sodium lanthanum titanate (NaLaTi<sub>2</sub>O<sub>6</sub>) (space group #25) by DFT-PBE (remark: doubtful) -> m<sub>e</sub>* 0.61 m₀
IrPtGeSi (space group Pm), +3% biaxial strain in the (001) plane by DFT-PBE -> N(E) within ~0.2 eV of E<sub>F</sub> 0.191 states/eV per atom, strain energy 23.70 meV per atom, mean in-plane stress σ<sub>∥</sub> (positive = tensile) 7.685 GPa
RbO3Br (space group R3m) by HSE06@PBE -> computed energy band gap 5.67 eV
ordered Ge<sub>0.5</sub>Si<sub>0.5</sub>O<sub>2</sub> (space group #4), uniaxially strained by +3% along [100] by DFT-PBEsol -> m<sub>e</sub>* 0.57 m₀
B2NAs (space group P3m1) by DFT (LDA) -> elastic stiffness c44 132.2 GPa
ordered Cd<sub>0.5</sub>Zn<sub>0.5</sub>S (space group #115) by Stillinger-Weber (force field) (remark: without LO-TO splitting) -> ω<sub>max</sub>(Γ) 450 cm-1
LaIr3Si2 (space group P6/mmm) by PBE+rVV10L -> N(E) within ~0.2 eV of E<sub>F</sub> 0.319 states/eV per atom
LaRu4P12 (space group Im-3), -0.8% biaxial strain in the (111) plane by DFT-PBEsol -> N(E) within ~0.4 eV of E<sub>F</sub> 0.201 states/eV per atom, strain energy 2.287 meV per atom, mean in-plane stress σ<sub>∥</sub> (positive = tensile) -2.950 GPa
Tl<sub>2</sub>Cu<sub>2</sub>SnS<sub>4</sub> (space group #72) by DFT-PBEsol -> atomic volume 21.9 A^3/atom; vs expt.: volume = 22.58 Å³/atom (175 K, diffraction)
ordered AlAs<sub>0.5</sub>Sb<sub>0.5</sub> (space group #156), uniaxially strained by +1% along [1-100] by PBE+D3(BJ) -> computed lowest direct bandgap 0.465 eV
NiMo (space group #10) by DFT-PBE -> N(E) within ~0.2 eV of E<sub>F</sub> 0.898 states/eV per atom
Hg2SeTe (space group R3m) by DFT-PBE (remark: doubtful) -> elastic stiffness c44 11.19 GPa, ν<sub>H</sub> 0.352, polycrystalline longitudinal elastic wave velocity v<sub>l</sub> 2.685 km/s, polycrystalline shear wave velocity 1.283 km/s, θ<sub>D</sub>^el 133.0 K